According to r²SCAN, Pt$_2$MnGa [Fm-3m] (on the lattice of Ni2MnGa) has a net moment of 1.03 μB per atom.

At the LDA level, Ag$_2$GaVTe$_4$ [I-4] (+2% uniaxial strain along [001]) shows a net moment of 0.25 μB per atom.

According to PBE, Mn$_4$GaAlB$_4$ [C2/m] (+1.5% biaxial strain in the (010) plane, other dimensions held) has a net moment of 0.19 μB per atom.

According to PBE, K$_3$Co$_2$Cl$_7$ [I4/mmm] has a net moment of 0.49 μB per atom.

According to LDA, Fe3Sn [P63/mmc] (spins alternating (0001) planes) has a net moment of 0.00 μB per atom. Measurements on Fe3Sn (P63/mmc) find a net moment of 1.7 μB/atom (at 2 K, by SQUID magnetometry, on a single crystal).

At the PBE+U level, Li$_2$Co$_2$Ta$_2$O$_9$ [P-3c1] shows a net moment of 0.00 μB per atom.

According to PBE, Mn3V2P4 [P63/mmc] has a net moment of 0.97 μB per atom.

At the SCAN level, RuFe$_2$Ni [P4/mmm] shows a net moment of 1.76 μB per atom.

At the LDA level, rock-salt ErSb [Fm-3m] shows a net moment of 1.32 μB per atom.

According to RPBE, xifengite (Fe$_5$Si$_3$) has a net moment of 1.03 μB per atom. In the lab, it shows a saturation moment per atom of 0.606 μB (D8_8 (Mn5Si3 type), 0 K).

At the PBE+U level, Rb$_2$InCrF$_6$ [Fm-3m] shows a net moment of 0.00 μB per atom.

At the mBJ level, SrMgNi$_4$O$_8$ [I-4m2] (spins ferromagnetic) shows a net moment of 0.29 μB per atom.

According to LDA, MnPTe$_3$ [C2] has a net moment of 0.01 μB per atom.

According to LDA, TiTaO$_4$ [P-42$_1$m] (-2.25% biaxial strain in the (001) plane) has a net moment of 0.16 μB per atom.

At the r²SCAN level, thortveitite-type Mn$_2$P$_2$O$_7$ shows a net moment of 0.91 μB per atom.

At the r²SCAN level, Fe$_2$Co$_2$PtAu$_3$ [P4mm] shows a net moment of 1.30 μB per atom.